DFT results

* orthorhombic VTiHf3N5 (Imm2), [010] axis strained uniaxially by +1%: PBE (remark: doubtful) atomic volume 10.9 Å³/atom
* tetragonal NbHfSr2O6 (P4/mmm), [110] axis strained uniaxially by +1.5%: LDA atomic volume 13.2 Å³/atom
* rhombohedral Nb3SrS6 (R3m): MACE-MPA-0 (machine-learned potential) atomic volume 20.0 Å³/atom
* monoclinic GeSi5N8 (Pm), (001) plane strained biaxially by -2%: r2SCAN atomic volume 10.4 Å³/atom
* W2Mo3 (Fmmm): PBE atomic volume 16.0 Å³/atom
* KYSn2O6 (Fm-3m): PBEsol atomic volume 13.0 Å³/atom
* Ag2Pb (Fm-3m): PBEsol atomic volume 23.6 Å³/atom
* cubic GaAl3Sb4 (P-43m), (001) plane strained biaxially by -2%: PBE atomic volume 29.7 Å³/atom
* monoclinic NiPd2PtGe4 (Pm), (001) plane strained biaxially by -1.5%: r2SCAN atomic volume 15.3 Å³/atom
* Rh (Fm-3m), at 15 GPa: r2SCAN atomic volume 13.1 Å³/atom [experimental value: Rh (Fm-3m) at ambient pressure: volume = 13.75 Å³/atom (diffraction)]
* orthorhombic MgSnSTe (Pmn21): rev-vdW-DF2 atomic volume 26.9 Å³/atom
* WVP2Br2 (P-6m2): rev-vdW-DF2 (remark: doubtful) atomic volume 18.6 Å³/atom
* monoclinic WTaCSi (C2/m), (001) plane strained biaxially by +1.2%: MACE-MPA-0 (machine-learned potential) atomic volume 13.1 Å³/atom
* rhombohedral Ge3Si2 (R-3m): r2SCAN atomic volume 21.7 Å³/atom
* trigonal SiC (P3m1): PBEsol atomic volume 10.5 Å³/atom [experimental value: SiC (R3m): volume = 10.34 Å³/atom (diffraction)]
* MgGeAs2 (P3m1): PET-OMAD-S (machine-learned potential) atomic volume 25.2 Å³/atom